compound & symmetry & case & theory & result & expt. \\
\hline
CaLaAuZn & F4̄3m & substitutional Ni impurity at the Au site, 1 out of 8 & DFT (r2SCAN) & lattice constant a 7.367 Å; mean distance from the doped site to its 8 nearest neighbours 3.134 Å; change in volume per atom -1.065 % & - \\
ThCr2Si2-type BaRu₂As₂ & I4/mmm & substitutional Zn impurity at the As site, Zn doping level: 25% & DFT (r2SCAN) & lattice constant a 4.320 Å; lattice constant c 11.42 Å; mean distance from the doped site to its 4 nearest neighbours 2.495 Å; change in volume per atom -0.912 % & - \\
Ag6InSb & P4/mmm & - & DFT (r2SCAN) & lattice constant a 4.175 Å; lattice constant c 8.656 Å & - \\
ScPt₂Zn & I4/mmm & - & DFT (r2SCAN) & lattice constant a 4.103 Å; lattice constant c 7.429 Å & - \\
Cd5SSe2Te2 & Cm & Cl substituting for Se (site 1 of 2), 1 in 6 & DFT (r2SCAN) & lattice constant a 14.71 Å; lattice constant b 4.462 Å; lattice constant c 10.86 Å; mean distance from the doped site to its 4 nearest neighbours 2.831 Å; change in volume per atom 1.516 % & - \\
Cu₃AsS₄ & P4̄3m & substitutional Ir impurity at the As site, 1 out of 4 & DFT (r2SCAN) & lattice constant a 5.246 Å; mean distance from the doped site to its 4 nearest neighbours 2.243 Å; change in volume per atom -0.765 % & - \\
Ba₄Ti₃O₁₀ & Fmm2 & substitutional vanadium impurity at the Ti site (site 1 of 2), 1 out of 6 & hybrid DFT (HSE06) & lattice constant a 5.691 Å; lattice constant b 28.93 Å; lattice constant c 5.715 Å; mean distance from the doped site to its 6 nearest neighbours 1.983 Å; change in volume per atom -0.384 % & - \\
VMn₂Se₃ & Pm & - & rVV10 & lattice constant a 7.098 Å; lattice constant b 3.575 Å; lattice constant c 9.776 Å & - \\
Cs2AgVS4 & Fddd & - & DFT (PBEsol) & lattice constant a 5.720 Å; lattice constant b 13.95 Å; lattice constant c 23.97 Å & a = 5.846, b = 13.943, c = 24.241 Å (diffraction, on the paper's own axes) \\
MgCd₆Te₇ & Cm & substitutional Ga impurity at the Cd site (site 3 of 3), 1 out of 12 & DFT (r2SCAN) & lattice constant a 8.012 Å; lattice constant b 32.34 Å; lattice constant c 4.645 Å; mean distance from the doped site to its 4 nearest neighbours 2.798 Å; change in volume per atom -0.037 % & - \\
Pt2Cu & C2/m & Zn substituting for Cu (next to 2 Cu and 10 Pt), 25% Zn & DFT (r2SCAN) & lattice constant a 9.391 Å; lattice constant b 5.472 Å; lattice constant c 6.700 Å; mean distance from the doped site to its 12 nearest neighbours 2.736 Å; change in volume per atom 0.941 % & - \\
Cu2B2S3Se & C2 & Te substituting for S (site 2 of 2), 1 in 12 & DFT (r2SCAN) & lattice constant a 10.52 Å; lattice constant b 5.094 Å; lattice constant c 5.140 Å; mean distance from the doped site to its 2 nearest neighbours 2.231 Å; change in volume per atom 3.022 % & - \\
LaTi₇Ni₄ & Imm2 & far configuration & DFT (r2SCAN) & lattice constant a 8.153 Å; lattice constant b 8.154 Å; lattice constant c 11.47 Å; shortest distance between the two La atoms 4.982 Å & - \\
InGa3BP5 & R3m & Al substituting for In, 1 in 7 & DFT (r2SCAN) & lattice constant a 3.790 Å; lattice constant c 46.89 Å; mean distance from the doped site to its 4 nearest neighbours 2.319 Å; change in volume per atom -0.752 % & - \\
In3Ga2P2Sb3 & R3m & - & DFT (r2SCAN) & lattice constant a 4.332 Å; lattice constant c 53.40 Å; density 5.231 g/cm³; mean distance to the nearest neighbour 2.613 Å; shortest distance between two atoms 2.544 Å & - \\
TiRuRhZn & - & film with its surfaces parallel to the (110) planes, with a thickness of about 9 Å & DFT (PBEsol) & lattice constant a 4.303 Å; lattice constant b 5.908 Å; mean distance to the nearest neighbour 2.531 Å; height between the outermost atoms 6.692 Å & - \\
defect antifluorite Li₆CoO₄ & - & substitutional N impurity at the O site, 1 out of 16 & hybrid DFT (HSE06) & lattice constant a 6.501 Å; lattice constant c 4.621 Å; mean distance from the doped site to its 7 nearest neighbours 2.002 Å; change in volume per atom 0.282 % & - \\
Mg₂NbIn & P4/mmm & - & DFT (r2SCAN) & lattice constant a 4.233 Å; lattice constant c 4.373 Å & - \\
Sr₂MnGe₂O₇ & P4̄2₁m & substitutional N impurity at the O site (site 2 of 3), 1 out of 28 & DFT (r2SCAN) & lattice constant a 8.269 Å; lattice constant c 5.327 Å; mean distance from the doped site to its nearest neighbour 1.738 Å; change in volume per atom -0.102 % & - \\
YCu₃Ga₂ & Cmmm & substitutional Zn impurity at the Cu site (8-fold site), 1 out of 18 & DFT (r2SCAN) & lattice constant a 5.196 Å; lattice constant b 8.763 Å; lattice constant c 4.092 Å; mean distance from the doped site to its 8 nearest neighbours 2.552 Å; change in volume per atom 0.465 % & - \\
CdZn₇Se₂Te₆ & Pmm2 & - & DFT (r2SCAN) & lattice constant a 4.286 Å; lattice constant b 8.585 Å; lattice constant c 12.09 Å & - \\
ordered In₀.₃₇₅Al₀.₆₂₅P & R3m & - & DFT (r2SCAN) & lattice constant a 3.984 Å; lattice constant c 78.23 Å & - \\
La₃NiAl₅ & P6̄2m & substitutional Sn impurity at the Al site (6-fold site), Sn doping level: 20% & DFT (r2SCAN) & lattice constant a 7.299 Å; lattice constant c 4.535 Å; mean distance from the doped site to its 6 nearest neighbours 2.971 Å; change in volume per atom 3.041 % & - \\
Nb₆O & C2/m & substitutional N impurity at the O site, 1 out of 4 & DFT (r2SCAN) & lattice constant a 4.900 Å; lattice constant b 9.663 Å; lattice constant c 4.889 Å; mean distance from the doped site to its 6 nearest neighbours 2.170 Å; change in volume per atom 0.033 % & - \\
Ruddlesden–Popper Sr₃Ti₂O₇ & I4/mmm & substitutional Ag impurity at the Ti site, 1 out of 8 & DFT (r2SCAN) & lattice constant a 3.922 Å; lattice constant c 20.33 Å; mean distance from the doped site to its 6 nearest neighbours 2.029 Å; change in volume per atom 0.959 % & - \\
SnGe6Si & Pm & P substituting for Si, 25% P & DFT (r2SCAN) & lattice constant a 7.093 Å; lattice constant b 4.085 Å; lattice constant c 7.042 Å; mean distance from the doped site to its 4 nearest neighbours 2.453 Å; change in volume per atom 0.697 % & - \\
Sr₂Au₂Bi & P4/mbm & - & DFT (r2SCAN) & lattice constant a 8.200 Å; lattice constant c 4.266 Å; density 9.009 g/cm³; mean distance to the nearest neighbour 3.022 Å; mean distance from Bi to its 4 nearest neighbours 3.274 Å & - \\
HfNbSn₂S₈ & P3m1 & substitutional Bi impurity at the Sn site (site 2 of 2), 1 out of 6 & r2SCAN+D3(BJ) & lattice constant a 3.608 Å; lattice constant c 23.78 Å; mean distance from the doped site to its 6 nearest neighbours 2.694 Å; change in volume per atom 1.070 % & - \\
MgScZr₂C & P4/mmm & substitutional O impurity at the C site, 1 out of 6 & DFT (r2SCAN) & lattice constant a 4.591 Å; lattice constant c 4.548 Å; mean distance from the doped site to its 6 nearest neighbours 2.300 Å; change in volume per atom -1.266 % & - \\
LiNbO3-type LiTaO₃ & - & substitutional Al impurity at the Ta site, 1 out of 8 & DFT (r2SCAN) & lattice constant a 5.105 Å; lattice constant c 13.83 Å; mean distance from the doped site to its 6 nearest neighbours 1.907 Å; change in volume per atom -1.239 % & - \\
Ba₈Mg & I4/mmm & - & DFT (r2SCAN) & lattice constant a 14.55 Å; lattice constant c 5.005 Å & - \\
α-Ta₅Si₃ & I4/mcm & - & DFT (r2SCAN) & lattice constant a 6.526 Å; lattice constant c 11.86 Å & a = 6.513 Å (T2, tetragonal) \\